Simulation summary

compound; symmetry; case; method; result; measured
CuP2(001) surface; P21/c; d_slab = 3.5 Å; GGA-PBE; surface energy σ 0.79 J m-2; -
ThOSe; P4/nmm; As substituting for Se, 1 in 8; r²SCAN+rVV10; "calculated largest spacing between adjacent energy levels near the Fermi level 0.580 eV; calculated energy gap between occupied and unoccupied states 0.000 eV"; undoped ThOSe (P4/nmm): band gap 1.65 eV (single crystal, single-crystal optical absorption)